First-principles data

[r2SCAN] sodium platinum sulfide (Na2PtS2) in Immm, orthorhombic: ε_s = 13
[PBEsol] double perovskite tricalcium tungstate, +0.75% shear strain between [100] and [010]: ε_s = 27 [lab value: unstrained Ca3WO6 (P21/c): static permittivity 15.3 (polycrystal, microwave dielectric measurement)]
[PBEsol] strontium lead sulfide (SrPb5S6) in C2/m, monoclinic (remark: doubtful): ε_s = 78
[r2SCAN] tantalum iridium germanide (TaIrGe) in F-43m, cubic, +2% biaxial strain in the (110) plane: ε_s = 25
[PBEsol] magnesium tantalum nitride (Mg2TaN3) in C2/m, monoclinic: ε_s = 54
[PBEsol] beryllium cadmium zinc selenide (BeCd2Zn2Se5) in Imm2, orthorhombic (remark: doubtful): ε_s = 11
[r2SCAN] Ba3In2As2P2 in C2: ε_s = 19
[r2SCAN] ordered In0.2Al0.8Sb in Imm2, orthorhombic: ε_s = 12
[r2SCAN] Ba2AlNbO6 (barium aluminum niobate) in Fm-3m, cubic: ε_s = 28
[r2SCAN] HfK2F4BrCl in Cm, monoclinic, at 3 GPa: ε_s = 7
[r2SCAN] AcCsSeS in P2/m, monoclinic: ε_s = 12
[r2SCAN] Mg6TeS5 in Pm: ε_s = 7
[r2SCAN] beryllium mercury zinc sulfide (BeHgZn2S4) in R3m, rhombohedral: ε_s = 11
[PBEsol] sodium strontium lead chloride (Na2SrPbCl6) in R3, rhombohedral, +2.25% shear strain between [11-20] and [1-100]: ε_s = 8
[r2SCAN] BiO2 in C2/c: ε_s = 26
[PBEsol] theta-aluminum(III) oxide in C2/m, monoclinic, +1% biaxial strain in the (001) plane: ε_s = 9 [lab value: unstrained Al2O3 (α, R-3c): static permittivity 9.6 (at 1 MHz)]
[r2SCAN] Zn3Be2SSe4 in R3m, rhombohedral, at 2 GPa: ε_s = 8
[PBEsol] sodium lithium lutetium sulfide (Na2LiLu3S6) in C2/m, monoclinic: ε_s = 17
[PBEsol] yttrium tin sulfide (Y2SnS4) in C2/m, monoclinic: ε_s = 33
[r2SCAN] ordered Cs0.5Rb0.5NaTiO3 in Amm2, orthorhombic, +1.2% uniaxial strain along [100]: ε_s = 11
[PBEsol] barium yttrium oxide (Ba2Y2O5) in Ima2, orthorhombic: ε_s = 19
[PBEsol] ZnHgCdBeS4 in Pm, monoclinic (remark: doubtful): ε_s = 12
[r2SCAN] ordered BeZn2Se2S0.5Te0.5 in P1, triclinic: ε_s = 9
[r2SCAN] AuLa2LiO2Te2 in P-4m2, tetragonal, on the lattice of LiLa2AuO2Se2: ε_s = 16
[PBEsol] calcium magnesium hydride (CaMg2H6) in P4/mmm, tetragonal, +0.8% biaxial strain in the (110) plane: ε_s = 13
[PBEsol] magnesium tin phosphide (MgSnP2) in I-42d, tetragonal (remark: doubtful): ε_s = 12
[PBEsol] Cd4BeSSe4 in R3m, rhombohedral (remark: doubtful): ε_s = 11
[r2SCAN] lanthanum gold selenide (LaAuSe2) in C2/m, monoclinic, -3% biaxial strain in the (001) plane, other dimensions held: ε_s = 14
[PBEsol] Cs2SeI4 in I4/mmm, tetragonal, -1.2% biaxial strain in the (001) plane: ε_s = 7
[PBEsol] Sr2AlO3H in I4mm: ε_s = 12
[PBEsol] ordered CuGaSe0.5S1.5 in C2, monoclinic (remark: doubtful): ε_s = 12
[r2SCAN] BiSbNb2O8 in P-1, triclinic: ε_s = 32